- Heusler TiCo2Al [Fm-3m], +3.6% biaxial strain in the (001) plane: EAM (force field) (remark: without LO-TO splitting) ω$_{max}$(Γ) 302 cm-1
- Al$_2$Pd$_3$Zn [P4/mmm]: r2SCAN meta-GGA (remark: without LO-TO splitting) ω$_{max}$(Γ) 311 cm-1
- SrNiSeO6 [P312]: DFT-LDA (remark: without LO-TO splitting) ω$_{max}$(Γ) 718 cm-1
- Au$_2$InGaO$_4$ [Pnnm]: r2SCAN meta-GGA (remark: without LO-TO splitting) ω$_{max}$(Γ) 693 cm-1
- TiCoCuGa [F-43m], at 4 GPa: r2SCAN meta-GGA (remark: without LO-TO splitting) ω$_{max}$(Γ) 277 cm-1
- orthorhombic barium disilicide, +1.6% biaxial strain in the (010) plane, other dimensions held: r2SCAN meta-GGA (remark: without LO-TO splitting) ω$_{max}$(Γ) 500 cm-1 [measured: BaSi2 (orthorhombic, Pnma): highest zone-centre phonon 486 cm⁻¹ (film, Raman microscopy)]
- Ti$_5$Ta [P-62m]: HISS (remark: without LO-TO splitting) ω$_{max}$(Γ) 311 cm-1
- NaHgSbSe$_4$ [I-4]: HSE06 hybrid DFT (remark: without LO-TO splitting) ω$_{max}$(Γ) 260 cm-1